Calculated properties

1. cubic ordered CaTe0.25Se0.75 (#221): GGA-PBEsol calculated lowest direct bandgap 1.709 eV
2. orthorhombic HfO2 (#31), strained +2.25% in shear between [100] and [010]: r²SCAN εs 20.5 [lab value: HfO2 (phase not stated): static permittivity 25 (gate dielectric)]
3. tetragonal BaLa2ZnSe5 (#140): HSE calculated energy gap 1.66 eV
4. monoclinic In2GaAlP3Sb (#8), -2% (001) biaxial strain: GGA-PBEsol E_strained − E_unstrained 6.106 meV per atom, mean in-plane stress σ∥ (positive = tensile) -2.021 GPa
5. orthorhombic InNbO4 (#30), +2.4% (001) biaxial strain: r²SCAN εs 21.6
6. double perovskite Ba2MgMoO6: GGA-PBEsol Poisson's ratio from the Hill-averaged bulk and shear moduli 0.249, longitudinal sound velocity vl (polycrystalline) 6.246 km/s, aggregate shear-wave velocity VS 3.611 km/s, elastic Debye temperature θD 507.0 K
7. rhombohedral ZrSn3S6Se2 (#166), keeping the TiSn3S6Se2 lattice: HSE calculated energy gap 1.19 eV
8. BaSrAsI (R3m): r²SCAN electron effective mass m* 0.45 mₑ
9. tetragonal LaNb2Ru3 (#123), +0.8% (100) biaxial strain: GGA-PBEsol (remark: without LO-TO splitting) top zone-centre optical mode 254 cm-1
10. YMn2Pb2 (I4/mmm): GGA-PBEsol (remark: not the ground state) volume 21.1 Å^3/atom
11. YAuO2 (R-3m): r²SCAN (remark: doubtful) hole conductivity effective mass (directional harmonic mean) 0.583 mₑ
12. trigonal ordered Ga0.75Al0.25N (#156), +2.4% (0001) biaxial strain: DD-r2SCANH calculated lowest direct bandgap 3.789 eV [lab value: Ga0.75Al0.25N (alloy, P63mc): band gap 3.95 eV (film, 106 nm, 300 K, spectroscopic ellipsometry)]
13. orthorhombic TaZr2Mn (#71): r²SCAN DOS near EF (about ±0.2 eV) 0.889 states/eV per atom, ⟨vF⟩ 3.534 10⁵ m/s
14. orthorhombic MoB2 (#59): GGA-PBEsol volume 9.4 Å^3/atom [lab value: MoB2 (P6/mmm): volume 8.14 Å³/atom (diffraction)]
15. Mo2ZrS3Te3 (P3m1): rVV10 elastic constant C33 47.45 GPa, elastic constant C44 13.41 GPa, Poisson's ratio from the Hill-averaged bulk and shear moduli 0.264
16. Hf2S (P63/mmc), +1.2% biaxial strain in the (10-10) plane: MACE-MPA-0 (machine-learned potential) E_strained − E_unstrained 4.428 meV per atom, mean in-plane stress σ∥ (positive = tensile) 3.003 GPa